Task: estimate the DFT-r2SCAN result for CuPdTe4 (1 1 1) (P2/m).
Answer: work function φ 4.62 eV

Q: What does r2SCAN+rVV10 give for MnRhAl2 (I4/mmm)?
A: The maximum on-site magnetic moment is 3.33 μB, the μ0M is 0.00 T, the absolute value of the spin polarization at EF is 0.00 % and the FM stabilisation energy against the most favourable competing order is -128 meV per magnetic atom.

When Cs2NaYCl6 (Fm-3m) is measured, the volume is 30.97 Å³/atom (diffraction).
Q: What does r2SCAN+rVV10 give for Cs2NaYCl6 (Fm-3m)?
A: The volume per atom is 30.0 Å^3/atom.

Q: What does DFT-r2SCAN give for SmCuS2 (P2_1/c) (remark: another defect is cheaper)?
A: The formation energy E_f of the most favorable swap defect between two different elements is 1.86 eV.

Task: estimate the DFT-r2SCAN result for Ti8W2Os (C2/m).
Answer: G 57 GPa and E-modulus 153 GPa

Task: estimate the DFT-r2SCAN result for LiMgAg3 (0 0 1) (P4/mmm) (slab: large).
Answer: E_ads(O) from r2SCAN -1.644 eV

Q: What does G0W0@r2SCAN give for Na3CuO2 (Ibam) (start: r²SCAN)?
A: The lowest direct QP gap from one-shot GW starting from r2SCAN is 3.02 eV and the ΔEg (direct minus fundamental, G0W0 from r²SCAN) is 0.12 eV.

Task: estimate the DFT-r2SCAN result for rhodarsenide (Rh2As).
Answer: magnetic moment 0.00 μB per atom

Q: What does DFT-r2SCAN give for PrFeCo4 (P-6m2)?
A: The G is 47 GPa and the E-modulus is 126 GPa.

Q: What does r2SCAN+rVV10 give for Sb4SiSe8 (F-43m)?
A: The magnetic moment is 0.00 μB per atom.

Task: estimate the r2SCAN+U result for CaV2O4 (P2_1/c).
Answer: magnetic moment 0.00 μB per atom

Task: estimate the DD-r2SCANH with spin-orbit coupling result for Cu2MgSnTe4 (I-42m).
Answer: computed bandgap 0.65 eV